compound & symmetry & case & experiment & theory & remark & result \\
\hline
WSe2 & P-6m2 & at 0.5 GPa & WSe2 (2H, P63/mmc) at ambient pressure: smallest direct gap 1.71 eV (77 K, A exciton transition energy, exciton binding not added) & HSEsol & - & computed Eg (direct) 1.946 eV \\
C5H12S4 & I-4, tetragonal & - & - & DFT-LDA & - & computed Eg (direct) 4.092 eV \\
Li2CuPS4 & I-42m, tetragonal & - & - & PBEsol0 & - & computed Eg (direct) 3.752 eV \\
MgAg2SiTeSe3 & Cm, monoclinic & - & - & HSE06 hybrid DFT & - & computed Eg (direct) 1.607 eV \\
RaAs2O6 & P-31m & +2.4% uniaxial strain along [1-100], other dimensions held & - & HSE06 hybrid DFT & - & computed Eg (direct) 5.160 eV; strain energy 6.050 meV/atom; tension-positive uniaxial stress 6.099 GPa \\
C2H10N2O5 & P21212, orthorhombic & external pressure of 4 GPa & - & HSE06+D3(BJ) & - & computed Eg (direct) 5.020 eV \\
C2N2Te2 & P212121, orthorhombic & external pressure of 1 GPa & - & RS-DDH & - & computed Eg (direct) 3.678 eV \\
romarchite (stannous oxide) & - & - & smallest direct gap 2.5 eV & DFT-LDA & doubtful: the gap is so narrow that the bands may be crossed or inverted & computed Eg (direct) 1.943 eV \\
GeH2ClI & Pna21, orthorhombic & external pressure of 2 GPa & - & r2SCAN0 & - & computed Eg (direct) 5.356 eV \\
Ag2GeS3 & Cc, monoclinic & - & Ag2GeS3 (Cmc21): smallest direct gap 2.13 eV (powder, UV-vis diffuse reflectance) & HSE06 hybrid DFT & - & computed Eg (direct) 1.370 eV \\
C5FeTe5 & C2/c, monoclinic & - & - & TPSSh & - & computed Eg (direct) 1.206 eV \\
Bi2Se3 (bismuth(III) selenide) & Pccn, orthorhombic & - & Bi2Se3 (rhombohedral, R-3m): band gap 0.3 eV (single crystal) & HSE06 hybrid DFT & - & computed Eg (direct) 1.795 eV \\